DFT results

| Compound | Space group | Theory | Remark | B0 [GPa] | measured |
|---|---|---|---|---|---|
| rhombohedral BFO | R3c | r²SCAN+U, Reuss's bound, as under hydrostatic pressure | - | 107 | bulk modulus 100 GPa (powder, synchrotron XRD in a diamond anvil cell at room temperature) |
| CuSe3Br | Pmna | revPBE | it relaxed far from the starting structure | 13 | - |
| BaTiSi3O9 | P-6c2 | PET-OMat, Reuss's bound at 300 K, on a structure that the potential relaxed and DFT didn't | - | 103 | bulk modulus 117.9 GPa (benitoite, low-pressure hexagonal, single crystal, single-crystal X-ray diffraction compression) |
| CaFeSi2O6 | C2/c | r²SCAN+D3 | - | 123 | bulk modulus 120 GPa (hedenbergite, single crystal, 298 K, adiabatic) |